DFT (PBEsol) run on B4Ta3 in Immm finished: density of states within about 0.4 eV of the Fermi level = 0.267 states/eV per atom
DFT (r2SCAN) run on CSi7 in Amm2, neutral interstitial O atom, 32 atoms/cell finished: density of states within about 0.4 eV of the Fermi level = 0.068 states/eV per atom
DFT (r2SCAN) run on CGe2Si5 in Pmm2, neutral vacancy on the Si sublattice (site 3 of 3), 32 atoms/cell finished: density of states within about 0.4 eV of the Fermi level = 0.174 states/eV per atom
DFT (PBE) run on fcc Pt (remark: doubtful) finished: density of states within about 0.4 eV of the Fermi level = 1.483 states/eV per atom
revTPSS run on Mo2Nb in P-3m1, Ta atom occupying a Nb lattice site, doped with 16.7% tantalum finished: density of states within about 0.4 eV of the Fermi level = 0.560 states/eV per atom
optB88-vdW run on ZrReSi in P31m, Sc substituting for Zr, 1 in 9 finished: density of states within about 0.4 eV of the Fermi level = 0.343 states/eV per atom
DFT (r2SCAN) run on FeHO2 in Pmn21 finished: density of states within about 0.4 eV of the Fermi level = 0.073 states/eV per atom, spin polarisation near the Fermi level = -54.28 %, largest spin moment on one atom = 3.948 μB; vs measured: FeHO2 (Pnma): ordered moment = 3.8 μB (powder, for Fe, quoted from Bocquet and Kennedy)
DFT-LDA run on Ni4CuAl5 in P4/m, neutral Al-on-Ni antisite, 30-atom cell finished: density of states within about 0.4 eV of the Fermi level = 0.281 states/eV per atom
DFT (PBEsol) run on Co4NbTa in F-43m, neutral vacancy on the Ta sublattice, 24 atoms/cell finished: density of states within about 0.4 eV of the Fermi level = 1.468 states/eV per atom, spin polarisation near the Fermi level = -7.59 %, largest spin moment on one atom = 0.347 μB
rVV10 run on orthorhombic PdS2 finished: density of states within about 0.4 eV of the Fermi level = 0.172 states/eV per atom
PBE+D3(BJ) run on NbS8Ta3 in C2/m finished: density of states within about 0.4 eV of the Fermi level = 0.441 states/eV per atom
DFT (PBEsol) run on AlFe2LaO6 in R32 finished: density of states within about 0.4 eV of the Fermi level = 0.448 states/eV per atom, spin polarisation near the Fermi level = -61.58 %, largest spin moment on one atom = 2.424 μB
DFT (PBE) run on Co6Fe7Ni in P2/m, neutral Co on the Fe site (site 3 of 4), 28 atoms/cell finished: density of states within about 0.4 eV of the Fermi level = 0.817 states/eV per atom, spin polarisation near the Fermi level = -61.59 %, net spin moment of the cell = 60.43 μB, largest spin moment on one atom = 2.825 μB
DFT (PBE) run on NbS4Se4W3 in P3m1, P atom occupying a Se lattice site (site 2 of 4), doped with 25% phosphorus (remark: doubtful: the average over energy may be far from the value at the Fermi level itself, and can even change the other way) finished: density of states within about 0.4 eV of the Fermi level = 0.222 states/eV per atom
DFT (PBE) run on AsGa2Sb in R3m, Si atom occupying a Ga lattice site (next to 3 As and 1 Sb), doped with 6.25% silicon finished: density of states within about 0.4 eV of the Fermi level = 0.097 states/eV per atom
DFT (r2SCAN) run on AgCsF3 in I4/mcm, Ba atom occupying a Cs lattice site, substitution level 1/6 finished: density of states within about 0.4 eV of the Fermi level = 0.289 states/eV per atom